DFT results

orthorhombic ordered In0.5Ga0.5P0.75Sb0.25 (space group Amm2) | MACE-MPA-0 (machine-learned potential) (remark: without LO-TO splitting) | highest Γ-point phonon frequency 325 cm-1
wurtzite CdSe | GGA-PBE | G_VRH 14.65 GPa | Young's modulus E in the Hill approximation 39.66 GPa | stiffness matrix element C11 65.82 GPa | stiffness matrix element C12 37.77 GPa | stiffness matrix element C13 31.13 GPa [experimental value: shear modulus 15.29 GPa (polycrystal, 295 K, from pulse-echo speeds of sound), Young's modulus 50 GPa, C11 74.1 GPa (hexagonal, single crystal, constant electric field), C12 45.2 GPa (single crystal, 298 K), C13 39.3 GPa (single crystal, 298 K)]
C11b NbSi2, ε_biax = -0.5% in the (001) plane | GGA-PBE | DOS near EF (about ±0.2 eV) 0.314 states/eV per atom | average Fermi velocity 6.642 10⁵ m/s | energy difference ΔE with respect to the unstrained lattice 0.947 meV atom⁻¹ | average in-plane stress (σxx + σyy)/2 (tensile > 0) -1.835 GPa
monoclinic SnPbSSe (space group C2) | SCAN | calculated bandgap energy 0.00 eV
trigonal ordered CdS0.5Se0.5 (space group P3m1) | Stillinger-Weber (force field) (remark: without LO-TO splitting) | highest Γ-point phonon frequency 363 cm-1
monoclinic ordered Ga0.6In0.2Al0.2N (space group Cm) | r²SCAN | ρ_calc 7.061 g/cm3 | ⟨dNN⟩ 2.045 Å | lattice parameter a 9.558 Å | unit cell dimension b 4.321 Å | cell length c 6.767 Å | conventional unit-cell parameter β 134.9 degrees
TiS2 (space group P-3m1) | PBE+D3(BJ) | minimum optical phonon frequency ω_min at the Γ point (imaginary modes negative) 171.4 cm-1
wurtzite InSb (space group P63mc), +2% biaxial strain in the (0001) plane | AM05 (remark: without LO-TO splitting) | highest Γ-point phonon frequency 169 cm-1 [experimental value: unstrained InSb (zinc blende, F-43m): highest zone-centre phonon 180 cm⁻¹ (Raman spectroscopy)]
hexagonal VNbTaN3 (space group P-6) | revTPSS (remark: doubtful: the k-mesh, or the interpolation on it, may be too coarse) | DOS near EF (about ±0.2 eV) 0.213 states/eV per atom
h-ScN | B3LYP | calculated minimum direct band gap 2.695 eV [experimental value: ScN (rock-salt, Fm-3m): smallest direct gap 2.1 eV]
orthorhombic NiPdGe2 (space group Pmn2_1) | SevenNet-0 (machine-learned potential) | V/N 15.1 A^3/atom
GaSi3 (space group Fm-3m) | revPBE (remark: doubtful) | DOS near EF (about ±0.2 eV) 0.480 states/eV per atom | average Fermi velocity 12.31 10⁵ m/s
MgZrRuAl (space group F-43m) | SevenNet-l3i5 (machine-learned potential) | formation enthalpy -0.28 eV per atom
rock-salt TiC (space group Fm-3m) | GGA-PBE | DOS near EF (about ±0.2 eV) 0.150 states/eV per atom | average Fermi velocity 5.675 10⁵ m/s
trigonal Al3ScO6 (space group P-3m1) | GGA-PBE | formation enthalpy -3.07 eV per atom
rutile TiO2 (space group P4_2/mnm), biaxially strained by +3% in the (100) plane, cell otherwise fixed | PBE0 | calculated minimum direct band gap 3.991 eV [experimental value: unstrained TiO2 (rutile, P42/mnm): smallest direct gap 3.2 eV]
monoclinic H2CdSnO4 (space group P2/m), at the lattice parameters of H2CdGeO4 | mBJ | calculated bandgap energy 3.53 eV
In3AlGa2S3Se3 (space group Cm) | DFT-LDA (remark: doubtful: it includes the strain energy of another functional's geometry) | formation enthalpy -0.57 eV per atom
cubic Ni5Hf (space group F-43m) | GGA-PBE | DOS near EF (about ±0.2 eV) 1.052 states/eV per atom
rutile-type MnF2, ε_biax = +2.4% in the (001) plane | MACE-MPA-0 (machine-learned potential) (remark: not the ground state) | energy difference ΔE with respect to the unstrained lattice 5.148 meV atom⁻¹ | average in-plane stress (σxx + σyy)/2 (tensile > 0) 2.451 GPa
orthorhombic In7P5As2 (space group Imm2), Imm2 configuration, 48% heteroatomic pairs | GGA-PBEsol | formation enthalpy -0.20 eV per atom
monoclinic Ni3PtGe2Si2 (space group Pm), ε_[001] = -3%, uniaxial | GGA-PBE | V/N 13.7 A^3/atom
tetragonal MnCuAs, ε_biax = -1.5% in the (001) plane | MACE-MPA-0 (machine-learned potential) | V/N 14.4 A^3/atom
tetragonal Li3SbO4 (space group I4/mmm), ε_biax = +0.8% in the (001) plane | vdW-DF-cx | energy difference ΔE with respect to the unstrained lattice 1.135 meV atom⁻¹ | average in-plane stress (σxx + σyy)/2 (tensile > 0) 2.326 GPa